Calculated properties

tetragonal MnPt9Cu2 (P4/mmm, no. 123) was studied in r2SCAN, where its volume equals 15 Å³/atom.
Ba12SrCa3Ru8O36 (P-3m1) was studied in r2SCAN, where its density equals 6.00 g/cm³.
Within HSE06, rhombohedral TlAcBi2O6 (R3, no. 146) is found to have a calculated band gap of 3.3 eV.
Within r2SCAN, orthorhombic NbRu5 (Cmmm, no. 65) is found to have a shear modulus of 138 GPa, a Young's modulus of 357 GPa, a Poisson ratio of 0.30, a density of 11.6 g/cm³, a hydrostatic bulk modulus of 293 GPa and a universal anisotropy index of 0.40.
tetragonal Ti2TaNi2Al5 (P4/mbm, no. 127) was studied in r2SCAN, where its formation energy equals -0.5 eV/atom.
Within r2SCAN, monoclinic Ag5TeS6 (C2/m, no. 12) (remark: elastically unstable) is found to have a density of 6.14 g/cm³.
Zr6Fe2Au (Immm) was studied in r2SCAN, where its formation energy equals -0.1 eV/atom.
Within r2SCAN, tetragonal Lu5Ir4Ge10 (P4/mbm, no. 127) is found to have a states at Fermi level with spin-orbit coupling of 0.35 per eV per atom.
monoclinic KCr3O8 (C2/m, no. 12) was studied in r2SCAN+U shifted to the HSE06 gap, where its refractive index at long wavelengths equals 2.10, its electronic permittivity equals 4.40, its refractive index at 589 nm equals 2.22, its birefringence at long wavelengths equals 0.047, its birefringence at 589 nm equals 0.088 and its Abbe number equals 11.
orthorhombic CoIr2 (Immm, no. 71) was studied in r2SCAN, where its interband ε2 (3 eV) equals 19 and its interband ε2 (5 eV) equals 7.5.
monoclinic AgCdGaTe3 (Cm, no. 8) was studied in r2SCAN+rVV10 shifted to the HSE06 gap, where its refractive index at 589 nm (along b) equals 3.10, its refractive index at 589 nm (at 31° from a) equals 3.20 and its refractive index at 589 nm (at 56° from c) equals 3.25.
Within HSE06, BaIr2Si2 (P21/c) is found to have a calculated band gap of 0.0 eV.
Within r2SCAN, orthorhombic CePtSn (Pnma, no. 62) is found to have a volume of 23 Å³/atom. In experiments on CePtSn (Pna21), the volume is 23.07 Å³/atom (diffraction).
Within r2SCAN, HfZrRhIr (F-43m) is found to have an interband ε2 (3 eV) of 11 and an interband ε2 (5 eV) of 13.
Within r2SCAN+rVV10 shifted to the HSE06 gap, monoclinic Sr6As2PN (P21/c, no. 14) is found to have a calculated onset above band gap of 0.11 eV, an onset of direct absorption at 10 per μm of 2.39 eV, a direct absorption at 589 nm of 3.3 per μm and an efficiency of an ideal solar cell 0.5 μm thick by direct absorption of 27.8 %.
Within r2SCAN, hexagonal Ti4GeSiN2 (P-6m2, no. 187) is found to have a field gradient Vzz (N) of 0.12 ×10²¹ V/m², a field gradient's asymmetry (N) of 0.00, a quadrupole coupling size (N) of 0.059 MHz and a highest NQR line (N) of 0.044 MHz.